Computed values

Formula, Space group, System, Method, Remark, Calculated E_gap [eV], observed
Ge2SSe, Pmc21, "freestanding sheet, 1 layer", r²SCAN, -, 1.65, "bulk Ge2SSe (alloy, Pnma): band gap 1.28 eV (optical absorption)"
GeSb2S2Te2, R3m, "sheet, 1 layer", LDA, -, 0.47, -
PbMg2Br6, Cm, -, TPSS, -, 2.78, -
rock-salt YN, -, "(110) surface, 10.4 Å film", PBEsol, -, 0.54, bulk YN (Fm-3m): band gap 1.5 eV
beta-Ga2O3, C2/m, "(110) surface, 9.0 Å film", PBE, "doubtful: the cells may differ in a second way, such as a distortion that only some of them made, so their differences needn't come from the stated change", 1.86, bulk Ga2O3 (C2/m): band gap 4.8 eV
GaTeCl, Pnnm, "freestanding sheet, 1 layer", r2SCAN+D3(BJ), -, 2.73, -
KBiS2, R-3m, "(11-20) surface, 4.2 Å film", HSE06@PBE, -, 3.10, "bulk KBiS2 (R-3m): band gap 1.55 eV (powder, diffuse reflectance)"
TiSi2O6, C2, -, HSE06, -, 6.03, -
Rb2Bi2Al2O7, P-3m1, -, LDA, -, 3.03, -
NaCl-type InTe, -, "(001) surface, 9.2 Å film", PBEsol, -, 0.00, "bulk InTe (tetragonal TlSe-type, I4/mcm): band gap 0.4 eV (77 K, scanning tunnelling spectroscopy)"
Pt2Mo-type VNi2, Immm, "(110) surface, 10.3 Å film", PW91, -, 0.00, -
TaGeSi, C2, "(001) surface, 20.0 Å film", PBE, -, 0.00, "bulk TaGeSi (phase not stated): band gap 0 eV (metallic, no gap)"